{"compound": "monoclinic SnGeO4", "space_group": "P2_1/c, monoclinic", "system": "+1.6% biaxial strain in the (001) plane, other dimensions held", "method": "DFT (PBEsol)", "lowest zone-center optical phonon frequency (negative if imaginary) [1/cm]": 56.12}
{"compound": "Cd4S3Se", "space_group": "R3m", "method": "PBE+D3(BJ)", "effective mass of electrons [m_e]": 0.09}
{"compound": "rhombohedral PdNi", "space_group": "R-3m, rhombohedral", "system": "-1.5% uniaxial strain along [11-20]", "method": "DFT (PBEsol)", "total magnetic moment per atom [Bohr magnetons per atom]": 0.51}
{"compound": "RuCoAl2", "space_group": "P4/mmm", "method": "SevenNet-0 (machine-learned potential)", "c44 [GPa]": 72.97, "Voigt-Reuss-Hill Poisson ratio ν_VRH": 0.369, "polycrystalline longitudinal elastic wave velocity vl [km s⁻¹]": 6.193, "S-wave velocity of the polycrystalline material [km s⁻¹]": 2.822, "Debye temperature derived from elastic moduli [K]": 406.1}
{"compound": "cubic TlCl (thallium chloride)", "space_group": "Fm-3m, cubic", "expt.": "TlCl (Pm-3m): band gap 3.22 eV (indirect)", "method": "hybrid DFT (HSE06)", "calculated Eg [eV]": 3.16}
{"compound": "tetragonal HfWN2", "space_group": "P4/mmm, tetragonal", "system": "on the lattice of HfNbN2", "method": "DFT (PBE)", "average nearest-neighbor distance ⟨dNN⟩ [angstrom]": 2.238, "mean W-site bond distance (CN = 6) [angstrom]": 2.239}
{"compound": "cubic TaNb3", "space_group": "Fm-3m, cubic", "system": "-1% biaxial strain in the (001) plane", "method": "PW91", "DOS near EF (about ±0.2 eV) [states/eV per atom]": 1.442, "mean Fermi speed [10⁵ m/s]": 5.341}
{"compound": "hexagonal TaNbC2", "space_group": "P-6, hexagonal", "system": "-3% biaxial strain in the (10-10) plane", "method": "DFT (PBEsol)", "unit cell dimension c [angstrom]": 5.826, "ρ [g/cm3]": 10.53, "average nearest-neighbor distance ⟨dNN⟩ [angstrom]": 2.133, "shortest Nb nearest-neighbour distance [angstrom]": 2.164, "longest Nb bond length in the first coordination shell [angstrom]": 2.197, "perpendicular strain ε⊥ along the (10-10) normal [%]": 4.583}
{"compound": "TlGaSeTe", "space_group": "P63mc", "method": "optB88-vdW", "remark": "doubtful: it includes the strain energy of another functional's geometry", "formation energy from the elements [eV per atom]": -0.21}
{"compound": "NaCl-type zinc selenide", "expt.": "ZnSe (zincblende, F-43m): bulk modulus 62.4 GPa", "method": "DFT (PBEsol)", "bulk modulus K [GPa]": 83}
{"compound": "trigonal TiSiC2", "space_group": "P3m1, trigonal", "system": "-2% biaxial strain in the (0001) plane", "method": "DFT-LDA", "volume per atom [Å3/atom]": 11.1}
{"compound": "tetragonal K2SbNbO6", "space_group": "P4/mmm, tetragonal", "system": "at 20 GPa", "method": "DFT (PBEsol)", "lattice parameter a [angstrom]": 3.867, "unit cell dimension c [angstrom]": 7.703, "ρ [g/cm3]": 5.607, "average nearest-neighbor distance ⟨dNN⟩ [angstrom]": 2.088, "shortest O nearest-neighbour distance [angstrom]": 1.925, "longest O bond length in the first coordination shell [angstrom]": 1.933}
{"compound": "monoclinic Ag2CO3 (silver carbonate)", "space_group": "C2/m, monoclinic", "system": "at 5 GPa", "expt.": "Ag2CO3 (P21/m) at ambient pressure: volume 12.57 Å³/atom (diffraction)", "method": "DFT (r2SCAN)", "volume per atom [Å3/atom]": 11.8}
{"compound": "tetragonal tungsten disilicide", "space_group": "I4/mmm, tetragonal", "system": "-1.5% biaxial strain in the (100) plane", "expt.": "WSi2 (I4/mmm): highest zone-centre phonon 450 cm⁻¹ (film, Raman scattering)", "method": "DFT (PBE)", "remark": "without LO-TO splitting", "highest-frequency Γ mode without LO–TO splitting [1/cm]": 460}
{"compound": "CeS", "space_group": "Fm-3m", "expt.": "volume 24.11 Å³/atom (diffraction)", "method": "DFT (PBE)", "volume per atom [Å3/atom]": 23.1}
{"compound": "SnSiO4", "space_group": "Pc", "system": "-2% biaxial strain in the (001) plane", "method": "DFT-LDA", "ΔE vs. the undeformed cell [meV atom⁻¹]": 3.051, "⟨σ∥⟩ (tension positive) [GPa]": -1.262}
{"compound": "tetragonal CoAgAl2", "space_group": "P4/mmm, tetragonal", "system": "spins ferromagnetic", "method": "DFT (r2SCAN)", "total magnetic moment per atom [Bohr magnetons per atom]": 0.15}
{"compound": "ZnAl2O4 spinel", "space_group": "Fd-3m", "expt.": "shear modulus 95.1 GPa (gahnite, Voigt-Reuss-Hill average, Brillouin scattering), Young's modulus 282 GPa (polycrystal), C11 295 GPa (spinel, single crystal, 298 K, Brillouin scattering), C12 163 GPa (spinel, single crystal, 298 K, Brillouin scattering), C44 139 GPa (spinel, single crystal, 298 K, Brillouin scattering)", "method": "SevenNet-l3i5 (machine-learned potential)", "G_Hill [GPa]": 95.72, "polycrystalline Young's modulus (Hill) [GPa]": 246.2, "c11 [GPa]": 270.1, "c12 [GPa]": 152.1, "c44 [GPa]": 132.4, "Voigt-Reuss-Hill Poisson ratio ν_VRH": 0.286}
{"compound": "tetragonal Ba3Sc2O6", "space_group": "I4/mmm, tetragonal", "method": "DFT (PBEsol)", "effective mass of electrons [m_e]": 1.09}
{"compound": "monoclinic Sc2InN3", "space_group": "C2/m, monoclinic", "method": "PET-MAD-S 1.6 (machine-learned potential)", "volume per atom [Å3/atom]": 11.8}
{"compound": "GeHf5N8", "space_group": "I-4", "method": "hybrid DFT (HSE06)", "calculated Eg [eV]": 2.54}
{"compound": "Bi3SbTe6", "system": "sheet, +3.2% biaxial strain in its plane", "method": "MS2", "ionization potential (IP) [eV]": 5.47}
{"compound": "rhombohedral CdFeC2O6", "space_group": "R-3, rhombohedral", "system": "on the lattice of CaCdC2O6", "method": "DFT (PBEsol)", "calculated Eg [eV]": 0.00}
{"compound": "GaTe (gallium telluride)", "system": "isolated sheet, -0.75% biaxial strain in its plane", "method": "WC", "effective mass of electrons [m_e]": 0.28}
{"compound": "rock-salt YSe", "space_group": "Fm-3m", "system": "+2.4% biaxial strain in the (001) plane", "expt.": "unstrained YSe (Fm-3m): volume 23.76 Å³/atom (diffraction)", "method": "r2SCAN+SOC", "volume per atom [Å3/atom]": 24.9}
{"compound": "trigonal PbZn2S2Se", "space_group": "P3m1, trigonal", "method": "DFT (PBE)", "formation energy from the elements [eV per atom]": -0.60}
{"compound": "Sn3S4Se2", "system": "isolated sheet, +1.5% uniaxial strain in its plane, at right angles to a shortest lattice vector", "method": "GLLB-SC", "calculated Eg [eV]": 1.74}
{"compound": "WTe2 (tungsten ditelluride)", "system": "isolated sheet", "method": "HSE03", "conduction band minimum below the vacuum level [eV]": 3.36}
{"compound": "tetragonal Pb2HfZrO6", "space_group": "P4/mmm, tetragonal", "method": "DFT (PBE)", "remark": "doubtful", "effective mass of electrons [m_e]": 0.26}
{"compound": "trigonal Ga2PAs", "space_group": "P3m1, trigonal", "system": "-3% biaxial strain in the (10-10) plane", "expt.": "GaP0.5As0.5 (alloy, F-43m): smallest direct gap 2.04 eV (polycrystal, 1e+17 carriers per cm³, 300 K, electroreflectance)", "method": "GW (G₀W₀@PBE)", "calculated minimum direct band gap [eV]": 1.242}
{"compound": "rhombohedral ScGaN2", "space_group": "R-3m, rhombohedral", "method": "MACE-MPA-0 (machine-learned potential)", "volume per atom [Å3/atom]": 10.6}
{"compound": "orthorhombic Ta3VSe10", "space_group": "Amm2, orthorhombic", "system": "at 1 GPa", "method": "DFT (r2SCAN)", "lattice parameter a [angstrom]": 8.584, "b-axis lattice constant [angstrom]": 8.625, "unit cell dimension c [angstrom]": 11.75, "ρ [g/cm3]": 5.280, "average nearest-neighbor distance ⟨dNN⟩ [angstrom]": 2.357, "shortest Se nearest-neighbour distance [angstrom]": 2.267}